compound; symmetry; system; functional; remark; result; lab value
triclinic Ga6P2AsSb3; P1, triclinic; neutral Ga-site vacancy (site 1 of 6), vs. pure elements, 24 atoms/cell; GGA-PBEsol; doubtful; formation enthalpy 2.59 eV; -
tetragonal CoPtCu; I4mm, tetragonal; (100) face, film thickness 6.7 Å; LDA; doubtful: it includes the strain energy of another functional's geometry; surface energy γ 2.52 J m⁻²; -
MgSnSi2O6; R3; sheet, 1 layer; r2SCAN+D3(BJ); doubtful; ionisation energy 4.76 eV; -
tetragonal BeCdGe2As4; I-4, tetragonal; substitutional Sb impurity at the Ge site (site 1 of 2), 1 out of 10; PBEsol+D3(BJ); doubtful: the moment doesn't fit the electron count, so bands are partly filled on this k-mesh; "total spin magnetic moment of the cell 0.557 μB; largest local spin magnetic moment μ_spin 0.038 μB"; -
triclinic Sc3AuO6; P-1, triclinic; -; HSE06; -; calculated VBM–CBM gap 3.57 eV; -
Ti2OsRu3Si2; Pn-3m; -; GGA-PBEsol; -; mean atomic volume 13.2 Å³/atom; -
orthorhombic Fe8Al7Pt; Cmmm, orthorhombic; pair in the middle configuration; GGA-PBEsol; doubtful: the cells may differ in a second way, such as a distortion that only some of them made, so their differences needn't come from the stated change; pair interaction energy (negative = attractive) 0.084 eV; -
TiPt8; -; (100) film, roughly 8 angstroms thick; GGA-PBEsol; -; "unit cell dimension a 3.892 Å; lattice constant b 8.299 Å; average nearest-neighbour interatomic distance 2.680 Å; thickness d from the bottommost to the topmost atom 6.826 Å"; -
MgCdSSe; Cm; (010) surface, 10.4 Å film; vdW-DF-cx; -; ionisation energy 6.10 eV; -
tetragonal PrCoGe; P4/nmm, tetragonal; (100) face, film thickness 6.1 Å; GGA-PBEsol; doubtful: the cells may be in different spin or electronic states, so their differences needn't come from the stated change; spin polarization near the Fermi level 75.74 %; -
tetragonal SnPtO4; I4_1md, tetragonal; substitutional S impurity at the O site (next to 1 Pt and 2 Sn), 1 out of 16; HISS; -; "calculated largest spacing between adjacent energy levels near the Fermi level 3.005 eV; calculated electronic gap between occupied and empty levels 3.005 eV"; -
W3Mo3Ru7; R3m; neutral Ru vacancy (next to 3 Mo, 5 Ru and 4 W), 52-atom cell, from the pure elements; PET-OMat-S (machine-learned potential); -; formation enthalpy 0.80 eV; -
Fe2AlB2; Cmmm; Ni substituting for Fe, 1 in 10; HSE06; -; "D(E) averaged from about 0.4 eV below to about 0.4 eV above E_F 0.113 states/eV per atom; spin polarization near the Fermi level 24.13 %; total spin magnetic moment of the cell 16.99 μB; largest local spin magnetic moment μ_spin 2.115 μB"; -
monoclinic copper(II) orthovanadate; P2_1/c, monoclinic; substitutional W impurity at the vanadium site, 1 out of 4; TASK; not the ground state; "total spin magnetic moment of the cell 5 μB; largest local spin magnetic moment μ_spin 0.611 μB"; -
trigonal Sn3Br2I4; P-3m1, trigonal; neutral Li in an interstitial position, 36-site supercell; r2SCAN+rVV10; -; largest displacement of a host atom 0.231 Å; -
Hf2Pt3S7Se3; -; neutral Pt-on-Hf antisite (next to 1 S and 5 Se) in a sheet, 30-atom cell, from the pure elements; r²SCAN; doubtful: it includes the strain energy of another functional's geometry; formation enthalpy 3.64 eV; -
FeCo2NiB4; Pm; C substituting for B (site 3 of 4), 1 in 16; GGA-PBEsol; -; D(E) averaged from about 0.4 eV below to about 0.4 eV above E_F 0.386 states/eV per atom; -
hexagonal MgFe6P4; P-6m2, hexagonal; substitutional As impurity at the P site (6-fold site), 1 out of 12; HSE06; -; D(E) averaged from about 0.4 eV below to about 0.4 eV above E_F 0.286 states/eV per atom; -
trigonal tellurium; -; (0001) face, film thickness 4.0 Å; WC; doubtful; WF 4.02 eV; Te (P3121): work function = 4.98 eV
monoclinic YScIn4N6; C2/m, monoclinic; -; r²SCAN; -; mean atomic volume 12.8 Å³/atom; -
PtSi3As2; P1; Pd substituting for Pt (site 2 of 2), 1 in 6; HSE06; doubtful: it includes the strain energy of another functional's geometry; substitutional energy 0.98 eV; -
tetragonal V2CrMn; P4/mmm, tetragonal; -; SOGGA; -; D(E) averaged from about 0.4 eV below to about 0.4 eV above E_F 0.655 states/eV per atom; -
monoclinic InGa6As6Sb; Cm, monoclinic; substitutional Si impurity at the Ga site (site 5 of 6), 1 out of 18; GGA-PBEsol; doubtful; substitutional energy 1.19 eV; -
tetragonal magnesium gallium selenide; P-42m, tetragonal; -; LDA; -; calculated VBM–CBM gap 1.03 eV; MgGa2Se4 (defect chalcopyrite-like, tetragonal, I-4): band gap = 2.96 eV (powder, 300 K, UV-Vis-NIR diffuse reflectance)
Mn2Fe7Co; P1; -; MACE-MPA-0 (machine-learned potential); -; formation enthalpy 0.04 eV/atom; -
cubic yttrium hexaboride; Pm-3m, cubic; (110) face, film thickness 8.6 Å; r²SCAN; -; D(E) averaged from about 0.2 eV below to about 0.2 eV above E_F 0.267 states/eV per atom; -
Pb4SnSSe4; C2/m; (010) surface, 8.5 Å film; vdW-DF3-opt1; -; ionisation energy 4.67 eV; -
hexagonal Y3IrAu2In3; P-62m, hexagonal; -; SevenNet-0 (machine-learned potential); without LO-TO splitting; ω_max(Γ) 138 1/cm; -
trigonal HgZn2S2Se; P3m1, trigonal; substitutional Au impurity at the Hg site, 1 out of 4; PET-OMat-S (machine-learned potential); -; substitutional energy 0.82 eV; -
monoclinic MgSnPb3Se5; Cm, monoclinic; -; SevenNet-l3i5 (machine-learned potential); -; "VRH shear modulus G 21.93 GPa; polycrystalline Young's modulus (Hill) 56.70 GPa; maximum zone-centre vibrational frequency of the computational cell 187.2 1/cm; MgPb4Se5–MgSn4Se5 mixing energy (C2/m endmembers as reference) -0.883 meV atom⁻¹; isotropic Poisson ratio (VRH) 0.293; polycrystalline longitudinal elastic wave velocity v_l 3.292 km/s"; -
triclinic Na2Ge3P3; P-1, triclinic; substitutional Mg impurity at the Na site (12-fold site), 1 out of 8; PET-OMat-S (machine-learned potential); -; substitutional energy 0.69 eV; -
Hf2TiMoN2; Amm2; -; r²SCAN; -; D(E) averaged from about 0.4 eV below to about 0.4 eV above E_F 0.500 states/eV per atom; -